DFT results

Task: estimate the HSE06 result for Co1 Ge1 Re1 [P-62m].
Answer: magnetic moment 0.3 μ_B/atom

Q: What does HSE06 give for Cs1 Se2 Ti1 [C2/c]?
A: The magnetic moment is 0.2 μ_B/atom.

Q: What does PBEsol give for Al1 Co1 Cu1 [P-62m] (constrained to the TiCoAl lattice)?
A: The magnetic moment is 0.1 μ_B/atom.

Task: estimate the HSE12s result for O2 Pu2 S1 [P-3m1] (+2.4% strain along the [0001] axis, no transverse cell relaxation).
Answer: magnetic moment 2.0 μ_B/atom

Task: estimate the r2SCAN result for Co1 Ga2 Mg1 Rh4 [P4/mmm] (under +3.6% shear between [001] and [110]).
Answer: magnetic moment 0.4 μ_B/atom

Experimentally, unstrained Co2MnGa (Fm-3m) has a saturation moment per atom of 1.018 μB (single crystal, 5 K, SQUID magnetometry).
Task: estimate the WC result for L21 Co<sub>2</sub>MnGa ((001)-plane biaxial strain: +1.2%).
Answer: magnetic moment 1.0 μ_B/atom

Task: estimate the HSE06 result for F4 Mn1 Zn1 [P-1] (remark: not the ground state).
Answer: magnetic moment 0.8 μ_B/atom

Q: What does PBEsol give for Ti3Au5 [P4/mmm] (remark: doubtful: the run may have ended in a false, metastable or unconverged electronic or spin state)?
A: The magnetic moment is 0.0 μ_B/atom.

Q: What does r2SCAN give for MnFe3Co2 [Pm]?
A: The magnetic moment is 2.5 μ_B/atom.

Measurements on unstrained Ni (fcc, Fm-3m) find a saturation moment per atom of 0.61 μB (298 K).
Task: estimate the r2SCAN result for Ni [Fm-3m] (+1.5% biaxial strain in the (110) plane, other dimensions held).
Answer: magnetic moment 0.7 μ_B/atom

Task: estimate the r2SCAN result for ScMn2 [Fd-3m] (on the lattice of ScOs2).
Answer: magnetic moment 1.9 μ_B/atom

Task: estimate the HSE06 result for Ag1 Co3 Nb1 Ni1 [R3m] (P = 6 GPa).
Answer: magnetic moment 0.8 μ_B/atom

Q: What does BLYP give for C1 Cr4 P1 Zn2 [P-3m1] (remark: doubtful)?
A: The magnetic moment is 0.0 μ_B/atom.

Task: estimate the r2SCAN result for MnCl2 [P4/nbm].
Answer: magnetic moment 0.0 μ_B/atom

Task: estimate the r2SCAN result for Co2NiIn3 [P4/mmm].
Answer: magnetic moment 0.3 μ_B/atom

Q: What does MS2 give for Mn2Cu3Ge [P63/mmc] (remark: not the ground state)?
A: The magnetic moment is 1.3 μ_B/atom.

Q: What does AM05 give for Co2Pd3Fe [Pmm2] (-0.5% uniaxial strain along [001])?
A: The magnetic moment is 1.2 μ_B/atom.

Q: What does PBEsol give for Al1 B4 Mn2 W1 [Pmmm]?
A: The magnetic moment is 0.3 μ_B/atom.

Task: estimate the HISS result for Al2 Hf1 Mn1 O6 [R3] (remark: not the ground state).
Answer: magnetic moment 0.5 μ_B/atom

Q: What does LDA give for FeGeAl [I4mm]?
A: The magnetic moment is 0.3 μ_B/atom.

Task: estimate the PBEsol+SOC result for Fe2Si [P-3m1] (spins alternating (11-20) planes) (remark: doubtful: a label or description may not fit the structure that was computed).
Answer: magnetic moment 0.0 μ_B/atom

Task: estimate the mTASK result for α-oxygen (O).
Answer: magnetic moment 1.0 μ_B/atom

Q: What does GAM give for Fe2 Pd1 Pt1 Te8 [C2/m]?
A: The magnetic moment is 0.2 μ_B/atom.

Task: estimate the optB88-vdW result for Fe2Ni9Pb [P4/mmm].
Answer: magnetic moment 0.8 μ_B/atom

Q: What does r2SCAN give for CrPS2 [C2/m]?
A: The magnetic moment is 0.0 μ_B/atom.

Q: What does r2SCAN+D3(BJ) give for C<sub>8</sub>H<sub>5</sub>NiS<sub>5</sub> [P2<sub>1</sub>] (P = 6 GPa)?
A: The magnetic moment is 0.1 μ_B/atom.

Task: estimate the PBEsol result for Ni1 Pd2 [Pnma] (AFM, alternating (010) planes) (remark: doubtful).
Answer: magnetic moment 0.0 μ_B/atom

Task: estimate the r2SCAN+SOC result for Mg1 Mn1 Rh2 [Fm-3m] (remark: not the ground state).
Answer: magnetic moment 1.0 μ_B/atom

Q: What does r2SCAN give for Co3 Fe2 Ni1 Pt2 [Amm2]?
A: The magnetic moment is 1.6 μ_B/atom.

Q: What does PBEsol give for Re1 S4 Se2 Ta2 [P3m1]?
A: The magnetic moment is 0.0 μ_B/atom.

Q: What does HSE06 give for K1 O2 Tm1 [R-3m]?
A: The magnetic moment is 0.5 μ_B/atom.

Task: estimate the PBEsol result for Cr1 Pd1 [P4/mmm].
Answer: magnetic moment 0.0 μ_B/atom